DFT results

C19H14F6N2 in P-1, no. 2
functional: HSE06+D3
longest center-to-vertex distance in the C coordination polyhedron: 1.510 Å

L12 Ni3Sn, -1.2% [001] uniaxial strain
functional: DFT-PBEsol
calculated band gap E_g: 0.00 eV
experimental value: unstrained Ni3Sn (P63/mmc): band gap = 0 eV (metallic, no gap)

ScZr4In in Cmmm, no. 65
functional: PET-MAD-S 1.6 (machine-learned potential)
wavenumber of the lowest-lying optical phonon at the Brillouin zone centre (negative if imaginary): 98.73 1/cm

cubic Laves phase EuRh2, under biaxial strain of -2.4% in the (001) plane
functional: BEEF-vdW
volume: 18.6 A^3/atom
experimental value: unstrained EuRh2 (Fd-3m): volume = 17.73 Å³/atom (diffraction)

Li4Zn3 in I4/mmm, no. 139
functional: DFT-PBEsol
remark: without LO-TO splitting
ω_max(Γ): 375 1/cm

SnMo3S2Se4Te2 in P3m1, no. 156
functional: DFT-PBEsol
D(E) averaged from about 0.4 eV below to about 0.4 eV above E_F: 0.206 states/eV per atom

2H-NbS2
functional: GFN1-xTB (tight binding)
remark: doubtful: it relaxed to a cell whose proportions differ from the given one's by over 8%
volume: 16.3 A^3/atom

SrCaO2 in P-3m1
functional: DSH
calculated band gap E_g: 6.26 eV